DFT results

According to derived from HSE06, and from the study of doping limits (r²SCAN, against HSE06's band edges), stannite CuZn₂GaS₄ has a Fermi energy range ΔE_F between the two doping limits of 1.37 eV. When NbS2 (P63/mmc) is measured, the band gap is 0 eV (a metal, no gap). According to r²SCAN+D4, 3R-niobium disulfide (no spin) has a calculated band gap of 0.00 eV. According to r2SCAN, Ta₄NiAl(112) (P4/mcc) (no spin) has a γ_surf of 2.71 J/m². According to r2SCAN, CaW₂O₆ (Pnma) has a volume of 12.4 Å^3/atom. At the a calculation of effective masses (r²SCAN on HSE06's structure, without spin-orbit coupling) level, Ag₂ZnSiO₄ (Pc) shows an electron effective mass for density of states calculations of 0.34 m_e, a hole DOS mass of 12.86 m_e, a ⟨m_h*⟩ of 5.36 m_e, a minimum energy separation to the next conduction band for states near the CBM of 3.27 eV, a lightest principal electron mass of 0.31 m_e and an electron effective mass in the heaviest direction of 0.40 m_e. At the r2SCAN level, Pt₄Cu₃Ge (I4/mmm) shows a formation energy from the elements of -0.27 eV atom⁻¹. According to the study of a defect in HSE06 (with r²SCAN's lattice and size correction), La_{Ba} in Ba₄ZrO₆ (R-3c) has a HSE06 donor charge transition level below the conduction band minimum of 0.36 eV and a HSE06 depth of the defect's deepest level from the nearer band edge of 0.36 eV. At the r²SCAN+rVV10 level, a (21-31) slab of CO₂ (carbon dioxide) (R-3c) shows a γ_surf of 0.15 J/m².